{"compound": "NbVF6", "space_group": "I4/mmm", "method": "GGA-PBEsol", "ΔH_f [eV per atom]": -2.79}
{"compound": "87R-carborundum", "system": "ε_[11̄00] = +0.75%, uniaxial", "method": "GGA-PBEsol", "cell volume per atom [Å3/atom]": 10.4, "experiment": "unstrained SiC (R3m): volume 10.36 Å³/atom (diffraction)"}
{"compound": "α-Bi2O3", "space_group": "P21/c", "method": "r²SCAN", "lattice parameter a [Å]": 5.881, "b lattice parameter [Å]": 8.180, "c [Å]": 7.498, "density [g/cm^3]": 9.306, "average nearest-neighbor distance [Å]": 2.160, "cell angle beta (conventional cell) [degrees]": 112.8, "experiment": "a = 5.849, b = 8.166, c = 7.51 Å (monoclinic alpha, P21/c setting, on the paper's own axes), density 9.371 g/cm³ (α (bismite), 298 K, X-ray density)"}
{"compound": "face-centered cubic metallic rhodium", "system": "ε_[110] = -1%, uniaxial", "method": "PBEsol+DMFT", "highest long-lived on-site d-electron moment in the paramagnetic (PM) phase [μB]": 0.132, "largest instantaneous d-shell magnetic moment [μB]": 1.324, "ratio of the quasiparticle effective mass to the band mass": 1.223}
{"compound": "PbIn₂SnO₆", "space_group": "R3̄, No. 148", "method": "r²SCAN", "effective mass of electrons [m₀]": 0.30}
{"compound": "C₁₄H₂₄Pb₂", "space_group": "C2/m, No. 12", "method": "HSE06+D3", "calculated band-gap energy [eV]": 5.47}
{"compound": "Cd₂Mg₃S₃Se₂", "space_group": "Imm2, No. 44", "system": "biaxial ε_∥ = -1.6%, (010) plane", "method": "r²SCAN", "maximum distance from Cd to its first-shell neighbors [Å]": 2.625, "out-of-plane strain ε_⊥ for the (010) orientation [%]": 1.592}
{"compound": "CaAuIn", "space_group": "Pnma, No. 62", "system": "3 GPa", "method": "r²SCAN", "maximum distance from In to its first-shell neighbors [Å]": 2.855, "change in cell volume [%]": -4.167}
{"compound": "Fe₄Co₂PdNi", "space_group": "P4mm, No. 99", "system": "4 GPa", "method": "r²SCAN", "magnetic moment per atom [μB per atom]": 2.06}
{"compound": "chalcopyrite silver gallium diselenide", "system": "under +2.25% shear between [001] and [110]", "method": "HSE", "average nearest-neighbor distance [Å]": 2.479, "minimum first-shell distance around Se [Å]": 2.418, "maximum distance from Se to its first-shell neighbors [Å]": 2.671}
{"compound": "cubic BaZrO3", "space_group": "Pm-3m", "method": "HSE", "calculated band-gap energy [eV]": 4.72, "experiment": "band gap 5.0 eV (perovskite, powder, optical spectroscopy)"}
{"compound": "CaZrIrAl", "space_group": "F-43m", "method": "HSEsol", "calculated band-gap energy [eV]": 1.72}
{"compound": "CuAgAs₂O₄", "space_group": "P1, No. 1", "method": "r²SCAN", "calculated band-gap energy [eV]": 2.26}
{"compound": "U₄B₃C₅", "space_group": "Pmm2, No. 25", "method": "r²SCAN", "cell volume per atom [Å3/atom]": 11.6}
{"compound": "C₆Al₂Cl₁₀N₂S₄", "space_group": "P1̄, No. 2", "method": "r2SCAN+rVV10", "remark": "doubtful", "effective mass of electrons [m₀]": 2.00}
{"compound": "Ga₇N₂P₃As₂", "space_group": "R3m, No. 160", "method": "PET-OMAD-S (machine-learned potential)", "c44 [GPa]": 39.55, "ν_VRH": 0.287, "H_V (empirical estimate) [GPa]": 6.483, "longitudinal wave velocity of the polycrystalline aggregate [km/s]": 5.385, "speed of sound (shear waves, polycrystal) [km/s]": 2.944, "θ_D from elastic constants [K]": 371.8}
{"compound": "ordered WS₀.₅Se₁.₅", "space_group": "P3m1, No. 156", "method": "GFN1-xTB (tight binding)", "energy difference ΔE with respect to the Imm2 ordered configuration [meV atom⁻¹]": 7.830}
{"compound": "VRu", "space_group": "Imma, No. 74", "method": "GGA-PBEsol", "N(E) within ~0.2 eV of E_F [states/eV per atom]": 0.896, "mean Fermi velocity ⟨v_F⟩ [10⁵ m/s]": 3.639, "arithmetic mean of the Voigt and Reuss shear moduli [GPa]": 117.6, "Young's modulus E in the Hill approximation [GPa]": 308.2, "total energy with respect to the CsCl structure type [meV atom⁻¹]": 6.94, "ν_VRH": 0.310}
{"compound": "RbKCl₂F₁₂", "space_group": "R3̄, No. 148", "system": "biaxial ε_∥ = +2%, (112̄0) plane", "method": "PET-OMat-S (machine-learned potential)", "strain-induced change in total energy [meV atom⁻¹]": 0.923, "average in-plane normal stress (+ tensile, − compressive) [GPa]": 0.452}
{"compound": "Sc2PtAl4Ge2", "space_group": "I4/mmm", "method": "PET-OMat-S (machine-learned potential)", "c44 [GPa]": 39.93, "ν_VRH": 0.301, "longitudinal wave velocity of the polycrystalline aggregate [km/s]": 5.206, "speed of sound (shear waves, polycrystal) [km/s]": 2.777, "θ_D from elastic constants [K]": 350.8}
{"compound": "KRuO3", "space_group": "Pm-3m", "method": "r²SCAN", "N(E) within ~0.4 eV of E_F [states/eV per atom]": 0.727}
{"compound": "RbZnSeH", "space_group": "R3̄m, No. 166", "method": "PBEsol+D3(BJ)", "ΔH_f [eV per atom]": -0.62}
{"compound": "MoCu₃S₄", "space_group": "P4̄3m, No. 215", "method": "LAK", "magnetic moment per atom [μB per atom]": 0.12}
{"compound": "Pb₃MgS₄", "space_group": "Cmmm, No. 65", "method": "HSE", "ΔH_f [eV per atom]": -0.73}